Simulation summary

* KYHfS4 (space group Cmcm): r²SCAN heat of formation -1.96 eV per atom
* Ba3W2O9 (space group R-3c): r²SCAN shear elastic modulus 26 GPa, Young modulus 70 GPa
* VRu2Os3 (space group P-62m), (11-21) surface: r²SCAN surface energy γ 3.20 J/m^2
* TaGa2Al (space group I-4m2): r2SCAN+rVV10 magnetic moment 0.00 μB per atom
* CaZr6C2 (space group P-3m1), He interstitial (He_{i}): r²SCAN He binding energy (one added atom) -1.32 eV, ΔV on adding one He atom 3.9 Å3
* Ni12Cu2Al13Ge2 (space group P-3m1): r²SCAN crystallographic density D_x 6.17 g/cm³, decomposition energy (negative if stable) 54 meV/atom, crystal binding energy relative to isolated atoms 4.60 eV per atom, N(E_F) 0.35 per eV per atom
* CdSnN2 (space group Pna21): r2SCAN+rVV10 heat of formation 0.05 eV per atom
* Fe2AlB2 (111) (space group Cmmm), slab: large: RPBE RPBE ΔE_ads(*Cl) -0.68 eV, *OH adsorption energy ΔE from RPBE -0.41 eV, E_ads(Cl) − E_ads(OH) (RPBE) -0.27 eV
* NaErSiO4 (space group Pnma): HSE06 average volume per atom 12.9 Å^3/atom
* K2Mo2O7 (space group C2/m): HSE06 calculated electronic band gap 5.52 eV
* Ti3Ir4Al (space group I4/mmm): r²SCAN bulk modulus K 247 GPa
* VSbO5 (space group P41212): r²SCAN average volume per atom 15.5 Å^3/atom
* KCuZrSeS2 (space group Cmcm): r²SCAN average volume per atom 23.0 Å^3/atom
* Ba3Ni2PdO9 (space group P63/mmc): r2SCAN+U calculated electronic band gap 1.66 eV
* CrSb2O6 (space group C2/c): r2SCAN+U average volume per atom 11.5 Å^3/atom
* La2CrO6 (space group C2/c): HSE06 calculated electronic band gap 3.29 eV [experimental value: band gap 2.39 eV (powder, diffuse reflectance absorption edge)]
* Li31Zr16N31 (space group P3m1): r²SCAN shear elastic modulus 114 GPa, Young modulus 267 GPa
* BaZn7Pd8F48 (space group R-3): r2SCAN0 magnetic moment 0.00 μB per atom
* Nb2CSe2 (space group R-3m): r²SCAN heat of formation -0.87 eV per atom
* Cd(OH)Cl (space group P63mc): r2SCAN+rVV10 splitting between the lowest and next conduction bands at the conduction band minimum 2.24 eV, minimum splitting between the top two valence bands near the VBM 0.00 eV, hole effective mass in the lightest direction 1.84 m0, maximum eigenvalue of the hole effective-mass tensor 3.30 m0, energy separation between the VBM and the opposite-spin valence band edge 0.00 eV, vertical energy spacing from the valence band edge to the next band below 0.00 eV
* Ba2Mg4Mn2Rh3Pd4 (space group Cm): r2SCAN+rVV10 maximum magnetic moment on an individual atom 3.97 μB, μ_0M_s 0.00 T, absolute value of the spin polarization at E_F 0.00 %, E(lowest non-FM order) − E(FM) -33 meV per magnetic atom
* Hf2TiO6 (space group P21/c): HSE06 calculated minimum direct energy gap 4.85 eV, calculated band gap with SOC 4.80 eV
* Ir3Pt5P3 (space group Pmmm): r²SCAN heat of formation -0.38 eV per atom
* ScSbO4 (space group P-421m): r2SCAN+rVV10 conduction-band density of states effective mass 0.44 m0, hole density-of-states effective mass 1.76 m0, minimum CB to CB+1 separation ΔE_min around the CBM 1.23 eV, m*_e along the lightest axis 0.45 m0, maximum directional electron effective mass 0.48 m0, energy separation between the CBM and the opposite-spin conduction band edge 0.00 eV